First-principles data

At the r²SCAN level, an isolated sheet of Pt4SSe7 (remark: doubtful) shows a valence band maximum below the vacuum level of 5.99 eV.
According to PBE0@PBE, magnesium monoxide (No. 225) has a theoretical E_gap of 7.20 eV. Measurements on it find a band gap of 7.77 eV (rocksalt, 300 K).
According to PBEsol, a neutral N vacancy in a sheet of AlN (32-atom cell) has a conduction band minimum below the vacuum level of 2.72 eV.
According to r2SCAN+rVV10, TiSnS4 (No. 10) has a theoretical E_gap of 0.00 eV.
According to SCAN, a neutral Te interstitial in SnGeTe2 (Pm) (24-atom cell, from the pure elements) (remark: doubtful: it includes the strain energy of another functional's geometry) has a defect formation enthalpy ΔHf of 2.79 eV.
At the HSE06@PBE level, a sheet of β-GaS (P63/mmc) (2 layers) shows a valence band maximum below the vacuum level of 6.44 eV. Experimentally, GaS (P63/mmc) has an ionisation energy of 6.5 eV (ultraviolet photoemission in ultrahigh vacuum).
According to r²SCAN, the (001) surface of Sr2AuC (Cmcm) (12.5 Å film) has an E_vac − EF of 2.88 eV.
At the PBE+D3(BJ) level, a neutral Mo-on-W antisite (site 2 of 3) in W3MoS2Se6 (Pm) (24-atom cell) shows a mean radial displacement of the defect's first coordination shell (positive outward) of -0.003 angstrom and a maximum atomic displacement in the host lattice of 0.006 angstrom.